Formula	Symmetry	System	lab value	Functional	Result
10^20.65 cm⁻³ Ta-doped WS₂ from growth at 1100 °C and anion share 0.8	-	-	-	HSE06 defect energies with mass action	base-10 logarithm of the hole concentration per cm³ 20.65; μ − μ_sat -0.0743 eV
4H-SiC, doped with 10^18.8 cm⁻³ Al and 10^19.8 cm⁻³ Ge, grown at 2200 °C with anion share 1	-	-	-	VASP (PBEsol with hybrid band edges)	base-10 logarithm of the hole concentration per cm³ 16.59; acceptor ionization energy EA 0.354 eV; μ − μ_sat -0.493 eV
PbHfF8	C2/m	-	-	r²SCAN+rVV10	ρ_calc 6.63 g/cm3; atomization energy per atom 4.71 eV/atom
VO3 (threefold site) adjacent to Y in HfO₂ with Δμ(O) = −3.9 eV	-	-	-	VASP (PBEsol, Makov-Payne)	optical trap depth of the first electron 2.32 eV; U (correlation energy) 0.713 eV; EB 0.765 eV
rhombohedral TlCuSc₂Se₄	R3m	-	-	r2SCAN meta-GGA	cell volume per atom 23.7 Å³ per atom
orthorhombic ScMg₂Al₂₀	Amm2	-	-	r2SCAN meta-GGA	formation energy -0.06 eV/atom
L10 PtHg	-	(111) slab	-	DFT (PBE)	surface energy σ 0.69 J/m^2
BaCaPb	Pnma	-	-	r2SCAN meta-GGA	ρ_calc 5.47 g/cm3; E_hull (compound itself excluded from the hull) -54 meV/atom; atomization energy per atom 3.10 eV/atom
B3 beryllium selenide	-	(110) slab	-	r²SCAN+rVV10	surface energy σ 0.72 J/m^2
Pt3Zn	P2/m	-	Pt3Zn (Pm-3m): volume 14.75 Å³/atom (diffraction)	DFT (PBEsol)	cell volume per atom 14.6 Å³ per atom
ZnTe, doped with 10^17 cm⁻³ P and 10^17.5 cm⁻³ S, grown at 700 °C with anion share 0.2	-	-	-	VASP (PBEsol with hybrid band edges)	base-10 logarithm of the hole concentration per cm³ 16.96; log10(compensating charge concentration [cm^-3]) 13.61; μ − μ_sat -0.542 eV
SrAl2S4	I-42d	-	-	r²SCAN+U, at the ground state's structure	estimated E_CBM − E_5d for Eu²⁺ 0.59 eV